DFT results

According to PET-OMAD-S (machine-learned potential), HfTaB2 [Amm2] has an atomic volume of 11.8 A^3/atom.
According to LDA, TaRh2Ni [P4/mmm] has an atomic volume of 13.3 A^3/atom.
According to r²SCAN, potassium hexafluoroarsenate(V) [R-3] (uniaxial strain ε = -3% along [0001]) has an atomic volume of 13.5 A^3/atom. Experiment gives unstrained KAsF6 (R-3) a volume of 14.17 Å³/atom (291 K, diffraction).
At the GGA-PBEsol level, K2SnHfSe4 [P2/m] shows an atomic volume of 27.3 A^3/atom.
At the HSE06 level, NbIrCo [P63/mmc] (external pressure of 4 GPa) shows an atomic volume of 13.4 A^3/atom.
At the r²SCAN level, Cd2Hg3Te5 [R3m] (-2% biaxial strain in the (0001) plane) shows an atomic volume of 34.6 A^3/atom.
According to r²SCAN, ilmenite TiFeO3 has an atomic volume of 10.3 A^3/atom. Experiment gives it a volume of 10.53 Å³/atom (diffraction).
At the HSE06 level, La2YNi2 [Cmmm] shows an atomic volume of 25.2 A^3/atom.
According to r2SCAN+SOC, Cu3PtGa4 [P4/mmm] has an atomic volume of 13.9 A^3/atom.
According to GGA-PBEsol, ordered Cd0.5Zn0.5Se0.25Te0.75 [P-4m2] has an atomic volume of 29.4 A^3/atom.
According to HSE06, Ti4V [I4/m] has an atomic volume of 16.5 A^3/atom.
At the r²SCAN level, Cu3CeBi2 [P-3m1] shows an atomic volume of 21.4 A^3/atom.